{"compound": "TeO3", "system": "sheet", "method": "HSEsol", "CBM depth below vacuum [eV]": 5.87}
{"compound": "Tl5BiTe4", "system": "(110) slab, about 9 Å thick (on the ordered crystal's own axes), with In for the outermost Tl", "method": "HSE12s", "CBM depth below vacuum [eV]": 3.71}
{"compound": "MoO2Cl2", "system": "N substituting for O (site 2 of 2) in a sheet, 25% N", "method": "HSE06 hybrid DFT", "CBM depth below vacuum [eV]": 8.10}
{"compound": "BaAs3 (100) surface", "space_group": "P21/c, No. 14", "system": "12.9 Å film", "method": "r2SCAN+D3(BJ)-ATM", "CBM depth below vacuum [eV]": 2.38}
{"compound": "cesium tribromide (11-20) surface", "space_group": "R-3m, No. 166", "system": "12.8 Å film", "method": "HISS+SOC", "CBM depth below vacuum [eV]": 3.85}
{"compound": "germanium monosulfide", "space_group": "P63mc, No. 186", "system": "2D sheet, 3 layers", "method": "HSE06 hybrid DFT", "remark": "doubtful", "CBM depth below vacuum [eV]": 6.06, "experiment": "GeS (Pnma): electron affinity = 4.11 eV (photoemission ionisation energy minus band gap)"}
{"compound": "HfTiPt2Se8", "system": "niobium dopant on a platinum site (Nb_Pt) (site 1 of 2) in a sheet, 1 in 4", "method": "AM05", "CBM depth below vacuum [eV]": 4.91}
{"compound": "InGaAlP3 (010) surface", "space_group": "Cc, No. 9", "system": "5.9 Å film", "method": "HISS", "CBM depth below vacuum [eV]": 4.43}
{"compound": "Bi3TeSe3 (010) surface", "space_group": "P21/m, No. 11", "system": "8.1 Å film", "method": "r2SCAN meta-GGA", "CBM depth below vacuum [eV]": 4.23}
{"compound": "Ba4BiI5 (100) surface", "space_group": "Immm, No. 71", "system": "5.2 Å film", "method": "DFT (PBEsol)", "CBM depth below vacuum [eV]": 2.21}
{"compound": "NaLiTa2S4 (11-20) surface", "space_group": "P-3m1, No. 164", "system": "8.3 Å film", "method": "r2SCAN meta-GGA", "CBM depth below vacuum [eV]": 3.48}
{"compound": "HBiSe2O6", "space_group": "Cc, No. 9", "system": "2D sheet, 1 layer", "method": "DFT-LDA", "remark": "doubtful", "CBM depth below vacuum [eV]": 2.68}
{"compound": "RbMgBi (100) surface", "space_group": "P4/nmm, No. 129", "system": "7.4 Å film", "method": "r2SCAN meta-GGA", "CBM depth below vacuum [eV]": 2.81}
{"compound": "Fr5HF4 (110) surface", "space_group": "I4/m, No. 87", "system": "13.7 Å film", "method": "r2SCAN+D4+SOC", "CBM depth below vacuum [eV]": 0.45}
{"compound": "CaMg5Se6", "space_group": "C2/m", "system": "(010) surface, 17.6 Å film", "method": "DFT-LDA", "CBM depth below vacuum [eV]": 4.21}
{"compound": "LuInO3 (100) surface", "space_group": "Pnma, No. 62", "system": "11.4 Å film", "method": "HISS+SOC", "CBM depth below vacuum [eV]": 3.35}